SrCaMgP2 (space group Cmc21) was studied in r2SCAN+rVV10, where its calculated minimum direct band gap equals 1.67 eV. Within hybrid DFT (HSE06), BiRhTe (space group P213) is found to have a calculated minimum direct band gap of 0.62 eV and a calculated fundamental gap including spin–orbit effects of 0.28 eV. Within hybrid DFT (HSE06), La4O4S3 (space group Amm2) is found to have a calculated minimum direct band gap of 3.43 eV, a volumetric mass density of 5.42 g cm⁻³ and an energy relative to competing phases of 5 meV atom⁻¹. Bi2Sn3Te6 (space group R-3m) was studied in hybrid DFT (HSE06), where its calculated minimum direct band gap equals 0.56 eV and its calculated fundamental gap including spin–orbit effects equals 0.00 eV. LaCuOTe (space group P4/nmm) was studied in hybrid DFT (HSE06), where its calculated minimum direct band gap equals 2.29 eV, its volumetric mass density equals 6.99 g cm⁻³ and its energy relative to competing phases equals -20 meV atom⁻¹. In experiments on LaCuOTe (P4/nmm), the band gap is 2.4 eV (powder, optical measurement). Within hybrid DFT (HSE06), double perovskite Ca2MgWO6 is found to have a calculated minimum direct band gap of 4.97 eV and a calculated fundamental gap including spin–orbit effects of 4.82 eV. Within hybrid DFT (HSE06), Sm6WO12 (space group R-3) (remark: 4f levels left out) is found to have a calculated minimum direct band gap of 4.46 eV. Within hybrid DFT (HSE06), LiBiSnTe3 (space group P3m1) is found to have a calculated minimum direct band gap of 0.81 eV and a calculated fundamental gap including spin–orbit effects of 0.08 eV. Ca4MnTe5 (space group I-4) was studied in hybrid DFT (HSE06), where its calculated minimum direct band gap equals 3.43 eV and its calculated fundamental gap including spin–orbit effects equals 3.19 eV. CuPt2S4 (space group P2/m) was studied in HSEsol, where its calculated minimum direct band gap equals 1.41 eV, its volumetric mass density equals 7.91 g cm⁻³ and its energy relative to competing phases equals -19 meV atom⁻¹. CaZn2O3 (space group Immm) was studied in hybrid DFT (HSE06), where its calculated minimum direct band gap equals 3.61 eV, its volumetric mass density equals 5.24 g cm⁻³ and its energy relative to competing phases equals 131 meV atom⁻¹. Cd3ZnO4 (space group Pmn21) was studied in hybrid DFT (HSE06), where its calculated minimum direct band gap equals 1.31 eV, its volumetric mass density equals 6.42 g cm⁻³ and its energy relative to competing phases equals 18 meV atom⁻¹. When Cd3ZnO4 (alloy, Fm-3m) is measured, the optical gap is 2.8 eV. Within r2SCAN0, Zn2AuF5 (space group C2/c) is found to have a calculated minimum direct band gap of 4.24 eV, a volumetric mass density of 6.64 g cm⁻³ and an energy relative to competing phases of 124 meV atom⁻¹. Within r2SCAN+U, Mn3(AsO4)2 (space group I-4) is found to have a calculated minimum direct band gap of 2.23 eV. MgCrO4 (space group Cmcm) was studied in HSE06+D3, where its calculated minimum direct band gap equals 4.03 eV, its volumetric mass density equals 3.31 g cm⁻³ and its energy relative to competing phases equals 16 meV atom⁻¹. Within hybrid DFT (HSE06), CuIn2AsTe2 (space group I-4m2) is found to have a calculated minimum direct band gap of 0.63 eV. Mg2CdZnO4 (space group Pmn21) was studied in hybrid DFT (HSE06), where its calculated minimum direct band gap equals 3.14 eV and its calculated fundamental gap including spin–orbit effects equals 3.14 eV. MoTeSe (space group P-3m1) was studied in hybrid DFT (HSE06), where its calculated minimum direct band gap equals 1.67 eV. Tl2HgSnTe4 (space group I-42m) was studied in hybrid DFT (HSE06), where its calculated minimum direct band gap equals 0.81 eV. Ba2YInSe5 (space group Cmc21) was studied in hybrid DFT (HSE06), where its calculated minimum direct band gap equals 2.04 eV and its calculated fundamental gap including spin–orbit effects equals 1.92 eV. Experimentally, Ba2YInSe5 (Cmc21) has a band gap of 2.31 eV (powder, diffuse reflectance). Zn2TeS (space group I-42d) was studied in HSEsol, where its calculated minimum direct band gap equals 2.48 eV, its calculated fundamental gap including spin–orbit effects equals 2.34 eV, its volumetric mass density equals 5.19 g cm⁻³ and its energy relative to competing phases equals 37 meV atom⁻¹. As measured, ZnS0.5Te0.5 (alloy) has a band gap of 2.36 eV. Within r2SCANh, Al4GeS7 (space group Pmn21) is found to have a calculated minimum direct band gap of 3.69 eV and a volumetric mass density of 2.35 g cm⁻³. Cd2SnSiP4 (space group I-4) was studied in hybrid DFT (HSE06), where its calculated minimum direct band gap equals 2.03 eV. Within hybrid DFT (HSE06), Au3Ta7O19 (space group P63/m) is found to have a calculated minimum direct band gap of 2.51 eV and a calculated fundamental gap including spin–orbit effects of 1.91 eV. SrBi2Ta2O9 (space group I4/mmm) was studied in hybrid DFT (HSE06), where its calculated minimum direct band gap equals 4.02 eV, its volumetric mass density equals 8.94 g cm⁻³ and its energy relative to competing phases equals 29 meV atom⁻¹. Measurements on SrBi2Ta2O9 (Cmc21) find a band gap of 3.94 eV (photoconductivity) and a density of 8.801 g/cm³ (from XRD lattice parameters). Within hybrid DFT (HSE06), alpha-AgSbS2 (space group C2/c) is found to have a calculated minimum direct band gap of 2.16 eV. In the lab, it shows a band gap of 1.7 eV (miargyrite). Within hybrid DFT (HSE06), TaO(AsO4) (space group Pnma) is found to have a calculated minimum direct band gap of 4.78 eV, a calculated fundamental gap including spin–orbit effects of 4.72 eV, a volumetric mass density of 5.06 g cm⁻³ and an energy relative to competing phases of -78 meV atom⁻¹. Within hybrid DFT (HSE06), Cu2GaAlSe4 (space group I-4) is found to have a calculated minimum direct band gap of 1.83 eV. Within hybrid DFT (HSE06), Ba2HgS3 (space group Pnma) is found to have a calculated minimum direct band gap of 2.37 eV. Within hybrid DFT (HSE06), Pr2MgGeO6 (space group R-3) (remark: 4f levels left out) is found to have a calculated minimum direct band gap of 6.24 eV and a calculated fundamental gap including spin–orbit effects of 6.13 eV. Within hybrid DFT (HSE06), Cs2KMoCl6 (space group Fm-3m) is found to have a calculated minimum direct band gap of 3.75 eV, a volumetric mass density of 3.14 g cm⁻³ and an energy relative to competing phases of -11 meV atom⁻¹. Ag2MgGeS4 (space group I-4) was studied in hybrid DFT (HSE06), where its calculated minimum direct band gap equals 2.43 eV.